When NaCl-type scandium monosulphide (uniaxially strained by -1.5% along [001]) is calculated with SOGGA, the lowest zone-center optical phonon frequency (negative if imaginary) is 329.3 1/cm.
We ran Vashishta (force field) on orthorhombic tridymite (silicon(IV) oxide) in C222_1 (uniaxially strained by -2% along [001]) and found that its strain energy is 0.745 meV/atom and its σ_uniaxial (tensile > 0) is -0.841 GPa.
We ran SevenNet-l3i5+D3(BJ) (machine-learned potential) on Mg3CdO4 in P3m1 and found that its modulus of rigidity (Hill average) is 34.28 GPa, its Young's modulus (Voigt–Reuss–Hill average) is 93.29 GPa, its stiffness matrix element C11 is 156.8 GPa, its stiffness matrix element C12 is 90.04 GPa, its stiffness matrix element C13 is 79.79 GPa and its stiffness matrix element C33 is 193.7 GPa.
When barium hexafluoronickelate(IV) (BaNiF6) in R-3m is calculated with vdW-DF3-opt2, the average volume per atom is 13.5 A^3/atom.
We ran DFT (r2SCAN) on Cd3Zn5S8 in P3m1 and found that its volumetric mass density is 4.417 g/cm^3, its mean distance to the closest neighbouring atom is 2.375 Å, its a-axis length is 3.922 Å, its lattice parameter c is 25.98 Å and its average distance from the Cd site to its 4 nearest neighbors is 2.502 Å.
When SrScIr4 in F-43m is calculated with PET-OMat-S (machine-learned potential), the average volume per atom is 18.1 A^3/atom.
We ran DFT-PBEsol on GaFrS2 in C2/c (remark: without LO-TO splitting) and found that its highest Γ-point phonon frequency is 383 1/cm.
We ran HSE12s on BeZnTe2 in P-4m2 and found that its computed direct gap Eg,dir is 2.796 eV.
We ran DFT-PBEsol on AuNiRu4 in P4/mmm and found that its polycrystalline transverse sound velocity is 3.076 km s⁻¹ and its θD from the mean sound velocity is 428.5 K.
When Pb2AcNaS4 in I4/mmm is calculated with DFT-PBEsol (remark: doubtful), the static dielectric constant is 83.1.
When B19 VPt in Pmma is calculated with DFT (LDA), the electronic density of states near the Fermi level (within about 0.2 eV) is 0.924 states/eV per atom and the Fermi velocity averaged over the Fermi surface is 3.404 10⁵ m/s.
When NiLa2Si3 in Pmm2 (keeping the Sr2NiSi3 lattice) is calculated with DFT-PBEsol, the λep is 0.457 and the electronic MFP λe (T = 300 K) is 3.904 nm.
We ran DFT-PBEsol on CsCl-type ZnY and found that its stiffness matrix element C44 is 47.06 GPa, its VRH Poisson's ratio is 0.277, its longitudinal wave velocity of the polycrystalline aggregate is 4.381 km s⁻¹, its polycrystalline transverse sound velocity is 2.434 km s⁻¹ and its θD from the mean sound velocity is 288.8 K. In the lab, it shows a C44 of 47.3 GPa (single crystal, single-crystal measurement) and a Debye temperature of 307 K (from the elastic constants, on a single crystal).
We ran HSE03 on molybdenum monophosphide (MoP) in P-6m2 (-1.5% equibiaxial strain in (11-20)) and found that its computed E_gap is 0.00 eV. Measurements on unstrained MoP (P-6m2) find a band gap of 0 eV (a metal, no gap).
When ScIn2Al in I-4m2 is calculated with DFT (r2SCAN), the average volume per atom is 21.2 A^3/atom.
We ran MACE-MPA-0 (machine-learned potential) on Sc2ZnO in R3m and found that its ΔEf is -1.62 eV/atom.